Simulation summary

compound & space group & system & functional & remark & result & lab value \\
\hline
Ni$_3$Cu & #44 & - & r²SCAN & - & density of states within about 0.2 eV of the Fermi level 0.932 states/eV per atom; mean Fermi velocity 2.912 10⁵ m/s; spin polarisation near the Fermi level -66.10 %; largest spin moment on one atom 0.662 μB & - \\
NpCo$_2$ & #227 & La incorporated on the Np sublattice, x_La = 12.5% & GGA-PBEsol & doubtful & density of states within about 0.4 eV of the Fermi level 1.925 states/eV per atom; net spin moment of the cell 13.74 μB; largest spin moment on one atom 2.414 μB & - \\
Ca$_3$Bi$_3$As$_2$PSeS$_2$ & #1 & - & AM05 & - & hole mass (harmonic mean over directions) 0.353 m_e & - \\
RbNaO & P4/nmm & (100) surface, 8.1 Å film & r²SCAN & - & electron affinity 0.98 eV & - \\
Y2FeAl4Ge2 & I4/mmm & neutral Ge-on-Al antisite, 36-atom cell & r²SCAN & - & mean outward shift of the defect site's first shell of neighbours 0.008 Å; largest shift of a host atom 0.062 Å & - \\
NaPb4B3N6 & Im-3m & - & WC & - & volume 15.4 Å³ per atom & - \\
rubidium rhodizonate & #12 & - & GGA-PBEsol & - & onset of strong absorption (10 per μm) 1.202 eV; reflectance at 589 nm 50.94 %; refractive index at 589 nm 0.660; extinction coefficient at 589 nm 1.621; refractive index at 193 nm 1.545; extinction coefficient at 193 nm 0.099 & - \\
Cs$_2$SrMgBr$_6$ & #225 & - & vdW-DF2 & - & calculated widest gap near the Fermi level 3.973 eV; calculated gap between filled and empty levels 3.973 eV & - \\
CuAuAg7 & P312 & - & GGA-PBEsol & - & volume 16.1 Å³ per atom & - \\
ZrRuRhGa & F-43m & (110) surface, 8.8 Å film & r²SCAN & - & work function 4.14 eV & - \\
NbW3Mo2 & P4/mmm & (101) surface, 12.0 Å film & r²SCAN & - & work function 4.00 eV & - \\
tetragonal SnHgCs$_{2}$Te$_{4}$(100) surface & I$\bar{4}$2m, No. 121 & d$_{slab}$ = 13.5 Å & r2SCAN+D3(BJ) & - & surface energy 0.27 J/m² & - \\
ZrPd$_{14}$Au & #123 & neutral missing Pd atom (site 2 of 5), 32-site supercell & r²SCAN & - & mean outward shift of the defect site's first shell of neighbours -0.025 Å; largest shift of a host atom 0.047 Å & - \\
palladium silicide & #157 & Ga incorporated on the Si sublattice (site 2 of 2), 1 out of 9 & PET-MAD-S 1.6 (machine-learned potential) & - & substitution energy -0.06 eV & - \\
Ge5Si & P-1 & Ga substituting for Ge (site 5 of 5), 1 in 20 & BEEF-vdW & - & substitution energy 0.17 eV & - \\
MgTaIrZn & #216 & - & HSE & - & calculated widest gap near the Fermi level 0.333 eV; calculated gap between filled and empty levels 0.333 eV & - \\
platinum disulfide & #166 & - & r2SCAN+D3(BJ) & doubtful & mean electron effective mass 0.50 electron masses & - \\
Ca$_4$PdIn & #15 & - & GGA-PBEsol & - & bulk modulus 31 GPa & - \\
NiTa2O6 & P42/mnm & Ag substituting for Ta, 12.5% Ag & r2SCAN+rVV10 & - & net spin moment of the cell 7.973 μB; largest spin moment on one atom 1.722 μB & - \\
LaCoBN & #129 & - & GGA-PBEsol & - & density of states within about 0.2 eV of the Fermi level 0.288 states/eV per atom; shear modulus (Hill average) 79.01 GPa; Young's modulus (Hill average) 206.5 GPa; elastic constant C11 264.9 GPa; elastic constant C12 153.2 GPa; elastic constant C13 119.6 GPa & - \\
zinc diarsenide & #96 & - & HSE & - & calculated band gap 1.75 eV & ZnAs2 (P21/c): band gap = 1.05 eV (a direct gap, at an unstated temperature, from exciton absorption spectra) \\
lead sesquioxide(001) surface & #14 & 14.4 Å thick & r²SCAN & - & surface energy 0.75 J/m² & - \\
cesium hexafluorobromate(11-20) surface & #166 & 8.6 Å thick & r²SCAN & - & surface energy 0.12 J/m² & - \\
WTiO4 & P21212 & (100) surface, 9.3 Å film & SevenNet-l3i5 (machine-learned potential) & - & surface energy 1.22 J/m² & - \\